First-principles data

## Sc8Ti9RhB36 (R-3m)
DFT (r2SCAN) results
theoretical density: 4.31 g/cm³
energy above the lowest-energy combination of other phases: 25 meV/atom
cohesive energy: 6.57 eV per atom
N(E<sub>F</sub>): 0.17 per eV per atom

## monoclinic Se<sub>2</sub>TeZn<sub>3</sub> (Cc), interstitial Li (Li<sub>i</sub>)
the study of a defect (r²SCAN+rVV10, against HSE06's band edges) results
formation energy of the defect with the Fermi level at mid-gap, under growth conditions that favour it: 0.65 eV
formation energy of the interstitial with the Fermi level at midgap, referenced to the pure element: -0.66 eV

## CaSbO3 (R3)
DFT (r2SCAN) results
mean atomic volume: 14.4 A^3/atom

## trigonal C<sub>2</sub>N<sub>4</sub>Ti<sub>9</sub>(11-23) surface (P-3c1)
DFT (PBEsol) results
E<sub>surf</sub>: 2.46 J m-2

## rhombohedral Sb<sub>2</sub>SiTe<sub>4</sub> (R-3m), interstitial C (C<sub>i</sub>)
the study of a defect (r²SCAN+rVV10, against HSE06's band edges) results
formation energy of the defect with the Fermi level at mid-gap, under growth conditions that favour it: 3.24 eV
formation energy of the interstitial with the Fermi level at midgap, referenced to the pure element: 2.62 eV

## orthorhombic GaNb<sub>3</sub>O<sub>9</sub> (Pmc2<sub>1</sub>), interstitial C (C<sub>i</sub>)
the study of a defect (r²SCAN, against HSE06's band edges) results
formation energy of the defect with the Fermi level at mid-gap, under growth conditions that favour it: -2.15 eV
formation energy of the interstitial with the Fermi level at midgap, referenced to the pure element: -2.15 eV

## tetragonal LaN<sub>5</sub>Th<sub>4</sub> (I4/m)
DFT (r2SCAN) results
theoretical density: 10.80 g/cm³
energy above the lowest-energy combination of other phases: 11 meV/atom
cohesive energy: 6.87 eV per atom
N(E<sub>F</sub>): 0.41 per eV per atom

## tetragonal Ni<sub>2</sub>Pt<sub>3</sub> (I4/mmm)
DFT (r2SCAN) results
modulus of elasticity in shear: 99 GPa
Young modulus: 261 GPa

## Al10Sn2O19 (Cmc21)
hybrid DFT (HSE06) results
net magnetization: 0.00 μ_B/atom

## tetragonal CSi<sub>3</sub> (P-4m2)
DFT (r2SCAN) results
compression modulus: 132 GPa

## orthorhombic BiInO<sub>4</sub> (Cmmm)
DFT (r2SCAN) results
formation energy: -1.30 eV per atom

## monoclinic CoLu<sub>7</sub>O<sub>32</sub>Y<sub>8</sub> (Cm)
DFT (r2SCAN) results
compression modulus: 164 GPa

## tetragonal Fe<sub>2</sub>LuSi<sub>2</sub> (I4/mmm), double counting: fixed, kelvin: 600
r²SCAN+DMFT at 600 K with a fixed double counting results
magnetic-ion PDOS normalized to the total DOS at the poorer DMFT gap edge (0 when the gap is absent or determined by a wide band): 0.00 %

## YNiSn (Pnma)
r²SCAN+rVV10 results
net magnetization: 0.00 μ_B/atom

## triclinic MoO<sub>4</sub>Sc (P-1)
PBE0 results
theoretical band gap E<sub>g</sub>: 2.77 eV

## zircon-type BNbO<sub>4</sub>(100) surface
r²SCAN+rVV10 results
E<sub>vac</sub> − E<sub>VBM</sub> (semilocal DFT): 8.01 eV
semi-local DFT electron affinity (EA): 4.86 eV

## rhombohedral C<sub>3</sub>Ga<sub>2</sub>Zr<sub>5</sub> (R-3m), interstitial O (O<sub>i</sub>)
DFT (r2SCAN) results
change in cell volume induced by one extra oxygen atom: 7.1 Å³
change in total magnetization of the cell upon insertion of one O atom: 0.00 μ_B

## GeSb2Te4 (R3m)
hybrid DFT (HSE06) results
theoretical band gap E<sub>g</sub>: 0.43 eV

## monoclinic GeHfO<sub>5</sub>Sr (C2/c), Ge-site S (S<sub>Ge</sub>)
the study of a defect in HSE06 (with r²SCAN's lattice and size correction) results
donor level below the CBM (HSE06): 1.62 eV
HSE06-calculated depth ΔE of the deepest defect level from the closer of E<sub>c</sub> and E<sub>v</sub>: 1.62 eV

## rhombohedral AlSe (R3m)
HSE06+D3 results
mean atomic volume: 23.9 A^3/atom

## B2 InLa(211) surface
DFT (r2SCAN) results
E<sub>surf</sub>: 0.87 J m-2

## α-Rb<sub>2</sub>Te
DFT (r2SCAN) results
net magnetization: 0.00 μ_B/atom

## MgGeO3 (Pbca)
DD-RSH-CAM with spin-orbit coupling results
theoretical band gap E<sub>g</sub>: 7.14 eV
lab value: optical gap = 5.68 eV (polycrystal, 295 K, diffuse reflectance)

## fcc Ti
DFT (r2SCAN) results
formation energy: 0.09 eV per atom